Computed values

Calculations on Cd2AlAsS2 (R3m) with r2SCAN+rVV10 yield a bulk modulus B0 of 63 GPa.
Calculations on WC-type VN with r2SCAN, harmonic yield a min. optical phonon freq. at Γ (DFT-r2SCAN, neg. if imag.) of 557 cm^-1, a highest zone-centre mode frequency from r²SCAN, neglecting LO–TO splitting of 605 cm^-1, a r2SCAN frequency of the softest cell-doubling mode (imaginary shown as negative) of 297 cm^-1, a max. imag. phonon freq. (r2SCAN, listed as negative, 0 if none) of 0 cm^-1, a phonon cutoff frequency from r2SCAN of 687 cm^-1 and a mean vibrational frequency from the r²SCAN functional of 478 cm^-1.
With r²SCAN, we obtain for WSi2B2 (Aea2) a calculated density of 7.79 g/cc, an energy above the convex hull of competing phases of 350 meV atom⁻¹ and a cohesive energy of the solid of 5.82 eV atom⁻¹.
Calculations on NdCoAsO (P4/nmm) with HSE06 (remark: 4f levels left out) yield a calculated energy band gap of 0.0 eV. In experiments on it, the band gap is 0 eV (metallic, no gap).
With r²SCAN, we obtain for defect chalcopyrite ZnGa2S4 a net magnetic moment μ of 0.0 μ_B/atom.
Calculations on Mn2CuHg (Fm-3m) (double counting: fixed, bands: r2scan, kelvin: 600) with r2SCAN+DMFT at 600 K with a fixed double counting, paramagnetic yield a paramagnetic DMFT band gap of 0.0 eV, a largest screened local moment along one axis from paramagnetic DMFT of 3.60 Bohr magnetons and a largest instantaneous local magnetic moment along one axis from DMFT of 3.71 Bohr magnetons.
With r²SCAN, we obtain for Ge5OSe4 (P-3) a volume of 24 Å^3/atom.
Calculations on Ti2FeRu5B2 (P4/mbm) with r²SCAN yield a bulk modulus B0 of 264 GPa.
With r2SCAN+rVV10, we obtain for Cu5BO3Se (P1) a volume of 13 Å^3/atom.
Calculations on Na2NbSe3 (P63/mcm) (double counting: following, kelvin: 600) with r2SCAN+DMFT at 600 K, paramagnetic yield a paramagnetic DMFT band gap of 0.0 eV, a largest screened local moment along one axis from paramagnetic DMFT of 0.67 Bohr magnetons and a largest instantaneous local magnetic moment along one axis from DMFT of 1.71 Bohr magnetons.
With r²SCAN, we obtain for CaCuZnMnSe4 (Pm) a net magnetic moment μ of 0.0 μ_B/atom.
With r²SCAN, we obtain for Ti2RuO6 (P42/mnm) a volume of 11 Å^3/atom.
Calculations on K2Nd2OTe2 (I4/mmm) with r²SCAN yield a calculated density of 4.88 g/cc, an energy above the convex hull of competing phases of 119 meV atom⁻¹ and a total DOS at the Fermi energy of 0.34 per eV per atom.
With r2SCAN+rVV10, we obtain for Mg4SnO5 (P21/c) a volume of 12 Å^3/atom.
With RPA on RPBE's orbitals, for r2SCAN+rVV10's lowest face, we obtain for ThSb (Fm-3m) a γ_RPA of 0.78 J/m².
Calculations on CuAlNF (I-42d) with r²SCAN yield a volume of 13 Å^3/atom.